stishovite (SiO2) by DFT (PBE) → calculated bandgap 5.01 eV [experimental value: optical gap 8.75 eV (single crystal, 290 K, optical absorption threshold)]
CaC2-type SrC2, ε_[110] = -1.5%, uniaxial by DFT (PBE) → unit-cell edge length a 4.094 angstrom, unit-cell edge length c 6.814 angstrom, density 3.248 g/cm^3, average nearest-neighbor distance 1.766 angstrom, shortest C nearest-neighbour distance 1.262 angstrom, d_max from C to its first coordination shell 1.262 angstrom [experimental value: unstrained SrC2 (C11, I4/mmm): a = 4.12, c = 6.69 Å; unstrained SrC2 (I4/mmm): density 3.19 g/cm³ (pycnometry)]
Ti2NbVSi4 (#47), biaxially strained by -1.5% in the (001) plane by PBE+SOC → mean density of states in a window of roughly ±0.2 eV centred on EF 0.602 states/eV per atom
ordered Cs0.5Rb0.5F (#123) by PET-MAD-S 1.6 (machine-learned potential) → Voigt–Reuss–Hill shear modulus 12.48 GPa, Hill-averaged Young's modulus 32.31 GPa, elastic stiffness constant C11 42.80 GPa, elastic stiffness constant C12 24.70 GPa, elastic stiffness constant C13 11.57 GPa, elastic stiffness constant C33 54.42 GPa
PtNiAgCu5 (#25), ε_[001] = +0.75%, uniaxial by DFT (PBEsol) → d_max from Ag to its first coordination shell 2.750 angstrom, mean lateral strain ε_lat -0.316 %
TaW (#67) by DFT (PBEsol) → mean density of states in a window of roughly ±0.2 eV centred on EF 0.699 states/eV per atom, average electron speed at the Fermi level 5.921 10⁵ m/s
rock-salt PbTe (#225) by DFT (PBE) → isotropic Poisson ratio (VRH) 0.242, polycrystalline longitudinal elastic wave velocity vl 2.997 km s⁻¹, transverse elastic wave velocity in the polycrystal 1.749 km s⁻¹, Debye temperature (elastic) 175.8 K [experimental value: Poisson's ratio 0.26, longitudinal speed of sound 2900 m/s (NaCl type), transverse speed of sound 1600 m/s (NaCl type), Debye temperature 130 K (calorimetric, average over 20-260 K)]
Ba2SnTiO6 (#225), biaxially strained by +2% in the (001) plane by DFT (PBE) (remark: doubtful) → static dielectric constant κ 61.5
Fe4PtNi3 (#139) by DFT (PBEsol) → total magnetic moment per atom 1.60 μB per atom
AuBS2 (#122) by PBE0@PBE → calculated bandgap 3.03 eV
Cd2OFCl (#67) by SevenNet-l3i5 (machine-learned potential) → lowest optical-branch frequency at the BZ center (negative for an imaginary mode) -29.34 cm^-1
Ta2NbGe3Si3 (#5) by DFT (PBEsol) → shortest Ge nearest-neighbour distance 2.605 angstrom, d_max from Ge to its first coordination shell 2.855 angstrom
ordered Sn0.25Si0.75 (#42), biaxially strained by -0.75% in the (010) plane by DFT (PBE) → strain energy 1.148 meV per atom, ⟨σ∥⟩ (tension positive) -0.974 GPa
ScInN2 (R-3m), +2% biaxial strain in the (10-10) plane by DFT (PBEsol) → unit-cell edge length a 3.240 angstrom, unit-cell edge length c 15.88 angstrom, density 6.380 g/cm^3, average nearest-neighbor distance 2.250 angstrom, shortest N nearest-neighbour distance 2.233 angstrom, d_max from N to its first coordination shell 2.365 angstrom
NbSe2, sheet by WC → electron work function 4.94 eV
ordered Ge0.5Si0.5C (#156), keeping the SnSiC2 lattice by HSE06@PBE → calculated bandgap 2.29 eV
ordered ZnSn0.5Ge0.5O3 (#146) by rigid-ion Morse (force field) → elastic stiffness constant C44 47.56 GPa, isotropic Poisson ratio (VRH) 0.310, polycrystalline longitudinal elastic wave velocity vl 6.273 km s⁻¹, transverse elastic wave velocity in the polycrystal 3.294 km s⁻¹, Debye temperature (elastic) 501.7 K
ordered GaTe0.5Se0.25S0.25, 2D sheet, +2% uniaxial strain along the shortest lattice vector by DFT-LDA → valence band maximum below the vacuum level 5.60 eV
BaSnHf2O6 (P4/mmm) by SCAN (remark: doubtful) → orientationally averaged effective hole mass (harmonic average) 1.559 m_e
Al6P2NAs3 (P31m) by DFT (PBE) → orientationally averaged effective hole mass (harmonic average) 0.319 m_e, Voigt–Reuss–Hill shear modulus 46.35 GPa, Hill-averaged Young's modulus 117.3 GPa, elastic stiffness constant C11 151.3 GPa, elastic stiffness constant C12 56.31 GPa
SrMg2Sb2 (#164) by PET-MAD-S 1.6 (machine-learned potential) → elastic stiffness constant C44 28.84 GPa
Al3As2Sb (P2/m) by rev-vdW-DF2 → mean density of states in a window of roughly ±0.4 eV centred on EF 0.396 states/eV per atom
OsPBi (#31) by BLYP (remark: doubtful: it includes the strain energy of another functional's geometry) → formation energy 0.09 eV/atom
4H-SiC (P63mc), +1.5% biaxial strain in the (0001) plane by non-SCC DFTB (tight binding) (remark: without LO-TO splitting) → ω_max(Γ) 776 cm^-1 [experimental value: unstrained SiC (3-layer polytype, F-43m): highest zone-centre phonon 795 cm⁻¹ (Raman)]
PbHgTe2 (#166) by DFT (PBE) → formation energy -0.18 eV/atom
ordered Sn0.5Ge0.5 (#119) by PET-OMat-S (machine-learned potential) → cell volume per atom 23.8 Å³/atom
Zr5TiN6 (#12), ε_[001] = +1.5%, uniaxial by PET-OMat-S (machine-learned potential) → strain energy 2.450 meV per atom, uniaxial stress (tension positive) 4.435 GPa
ScYO3 (P3m1) by HSEsol → calculated bandgap 5.40 eV [experimental value: ScYO3 (phase not stated): band gap 5.8 eV (film, co-sputtered on Ge)]
Na3GdBr6 (#146), ε_[0001] = +1.5%, uniaxial by DFT-LDA → total magnetic moment per atom 0.70 μB per atom
RuCoNi2Si8 (P2/m), +2.4% biaxial strain in the (001) plane by RPBE → mean density of states in a window of roughly ±0.4 eV centred on EF 0.305 states/eV per atom
brannerite-type ZnV2O6 (C2/m) by DFT (r2SCAN) → cell volume per atom 11.0 Å³/atom [experimental value: ZnV2O6 (C2): volume 11.07 Å³/atom (diffraction)]
GeSiN2O (#4), +1.5% (010) biaxial strain, out-of-plane dimension fixed by HSE06@PBE → calculated smallest direct gap 5.129 eV